First-principles data

Cs2US4 (cesium uranium sulfide) (I4/mmm) by r2SCAN+rVV10 -> bulk modulus divided by modulus of rigidity 2.92, compressional wave velocity 3.24 km s⁻¹, S-wave velocity V_S 1.57 km s⁻¹, Debye-averaged speed of sound 1.76 km s⁻¹, Θ_D 164 K, minimum lattice thermal conductivity κ_min 0.34 W/(m K)
Fe5O16P4 (P-1) by r2SCAN+U -> bulk modulus divided by modulus of rigidity 1.83, compressional wave velocity 6.20 km s⁻¹, S-wave velocity V_S 3.49 km s⁻¹, Debye-averaged speed of sound 3.88 km s⁻¹, Θ_D 502 K, minimum lattice thermal conductivity κ_min 1.4 W/(m K)
cadmium chromium selenide spinel by r²SCAN -> bulk modulus divided by modulus of rigidity 2.61, compressional wave velocity 4.44 km s⁻¹, S-wave velocity V_S 2.24 km s⁻¹, Debye-averaged speed of sound 2.51 km s⁻¹, Θ_D 265 K, minimum lattice thermal conductivity κ_min 0.62 W/(m K) [experiment: Debye temperature = 237 K (polycrystal, calorimetric, low-temperature heat capacity)]
intermetallic La9In2Al (P4/mmm) by r²SCAN (remark: metallic, and in good metals electrons carry most of the heat) -> bulk modulus divided by modulus of rigidity 1.69, compressional wave velocity 3.17 km s⁻¹, S-wave velocity V_S 1.82 km s⁻¹, Debye-averaged speed of sound 2.02 km s⁻¹, Θ_D 189 K, minimum lattice thermal conductivity κ_min 0.37 W/(m K)
intermetallic Y2Pd2Au (P4/mbm) by r²SCAN (remark: metallic, and in good metals electrons carry most of the heat) -> bulk modulus divided by modulus of rigidity 4.15, compressional wave velocity 3.78 km s⁻¹, S-wave velocity V_S 1.61 km s⁻¹, Debye-averaged speed of sound 1.82 km s⁻¹, Θ_D 197 K, minimum lattice thermal conductivity κ_min 0.51 W/(m K)
Y2ScRh (Imm2) by r²SCAN (remark: metallic, and in good metals electrons carry most of the heat) -> bulk modulus divided by modulus of rigidity 1.80, compressional wave velocity 4.41 km s⁻¹, S-wave velocity V_S 2.49 km s⁻¹, Debye-averaged speed of sound 2.77 km s⁻¹, Θ_D 284 K, minimum lattice thermal conductivity κ_min 0.62 W/(m K)
BaMnIrP2 (barium manganese iridium phosphide) (I-4m2) by r²SCAN (remark: metallic, and in good metals electrons carry most of the heat) -> bulk modulus divided by modulus of rigidity 1.99, compressional wave velocity 4.05 km s⁻¹, S-wave velocity V_S 2.22 km s⁻¹, Debye-averaged speed of sound 2.47 km s⁻¹, Θ_D 272 K, minimum lattice thermal conductivity κ_min 0.64 W/(m K)
La2O2Se (lanthanum oxyselenide) (P-3m1) by r²SCAN -> bulk modulus divided by modulus of rigidity 1.93, compressional wave velocity 5.15 km s⁻¹, S-wave velocity V_S 2.85 km s⁻¹, Debye-averaged speed of sound 3.17 km s⁻¹, Θ_D 344 K, minimum lattice thermal conductivity κ_min 0.80 W/(m K)
RbLiHfF6 (rubidium lithium hafnium fluoride) (P-31c) by r²SCAN -> bulk modulus divided by modulus of rigidity 2.23, compressional wave velocity 3.23 km s⁻¹, S-wave velocity V_S 1.71 km s⁻¹, Debye-averaged speed of sound 1.91 km s⁻¹, Θ_D 221 K, minimum lattice thermal conductivity κ_min 0.56 W/(m K)
Cs3RbNa2As2 (cesium rubidium sodium arsenide) (P3m1) by r2SCAN+rVV10 -> bulk modulus divided by modulus of rigidity 1.72, compressional wave velocity 2.65 km s⁻¹, S-wave velocity V_S 1.52 km s⁻¹, Debye-averaged speed of sound 1.68 km s⁻¹, Θ_D 149 K, minimum lattice thermal conductivity κ_min 0.28 W/(m K)
DyCu4Au (F-43m) by r²SCAN (remark: metallic, and in good metals electrons carry most of the heat) -> bulk modulus divided by modulus of rigidity 2.99, compressional wave velocity 4.08 km s⁻¹, S-wave velocity V_S 1.96 km s⁻¹, Debye-averaged speed of sound 2.21 km s⁻¹, Θ_D 269 K, minimum lattice thermal conductivity κ_min 0.75 W/(m K)
Ba3LaRhO6 (barium lanthanum rhodium oxide) (R-3c) by r²SCAN -> bulk modulus divided by modulus of rigidity 2.09, compressional wave velocity 5.00 km s⁻¹, S-wave velocity V_S 2.70 km s⁻¹, Debye-averaged speed of sound 3.02 km s⁻¹, Θ_D 351 K, minimum lattice thermal conductivity κ_min 0.88 W/(m K)